{"formula": "WTa", "sg": "Cmme", "xc": "r2SCAN meta-GGA", "density [g cm⁻³]": 17.92, "mean nearest-neighbour (NN) spacing [angstrom]": 2.740, "lattice constant a [angstrom]": 3.227, "b [angstrom]": 4.624, "cell length c [angstrom]": 9.064, "average nearest-neighbor distance at the 8-coordinate Ta site [angstrom]": 2.822}
{"formula": "MnFe5Ga4", "sg": "P4/mmm", "xc": "PET-OMat-S (machine-learned potential)", "bulk elastic modulus [GPa]": 169}
{"formula": "urea (CH4N2O)", "case": "at 3 GPa", "xc": "r²SCAN+D3(BJ)", "calculated lowest direct band-gap energy E_dir [eV]": 5.780, "experimental value": "CH4N2O (P-421m) at ambient pressure: optical gap = 6.18 eV (optical data)"}
{"formula": "La2AuZnSi2", "sg": "P-6m2", "xc": "r2SCAN meta-GGA", "lattice constant a [angstrom]": 4.277, "cell length c [angstrom]": 8.763, "density [g cm⁻³]": 7.134, "mean nearest-neighbour (NN) spacing [angstrom]": 2.738}
{"formula": "Al3NbMo4", "sg": "P4/mmm", "xc": "PBEsol+DMFT", "largest local d moment surviving at long times in the paramagnet [μB]": 0.108, "maximum short-time (τ = 0) d-shell moment [μB]": 1.765, "quasi-particle mass in units of the bare band mass": 1.128}
{"formula": "51R-silicon carbide", "sg": "R3m", "case": "+1.2% strain applied along the [0001] axis", "xc": "r2SCAN meta-GGA", "atomic volume [Å3/atom]": 10.4, "experimental value": "unstrained SiC (51-layer polytype, R3m): volume = 10.34 Å³/atom (diffraction)"}
{"formula": "CH3N3O2Se", "sg": "P-1", "case": "at 6 GPa", "xc": "r²SCAN+D3(BJ)", "remark": "without LO-TO splitting", "maximum zone-center phonon frequency (no LO-TO splitting) [cm-1]": 3232}
{"formula": "MgInSnSb", "sg": "P4mm", "case": "-0.75% strain applied along the [001] axis", "xc": "r2SCAN meta-GGA", "remark": "doubtful", "near-Fermi-level density of states (DOS, window half-width ≈ 0.2 eV) [states/eV per atom]": 0.368, "mean carrier speed at the Fermi energy [10⁵ m/s]": 10.09}
{"formula": "Cu2TiS2Te", "sg": "Imm2", "xc": "PBEsol+DMFT", "largest local d moment surviving at long times in the paramagnet [μB]": 0.046, "maximum short-time (τ = 0) d-shell moment [μB]": 1.533}
{"formula": "C4H10N2O4", "sg": "Pccn", "case": "(010) plane strained biaxially by +1%", "xc": "HISS", "calculated lowest direct band-gap energy E_dir [eV]": 7.930}
{"formula": "NiCu3Al3", "sg": "R3m", "xc": "HSE06 hybrid DFT", "near-Fermi-level density of states (DOS, window half-width ≈ 0.2 eV) [states/eV per atom]": 0.273}
{"formula": "CaPbSeS", "sg": "P4mm", "xc": "HISS", "calculated energy band gap [eV]": 1.07}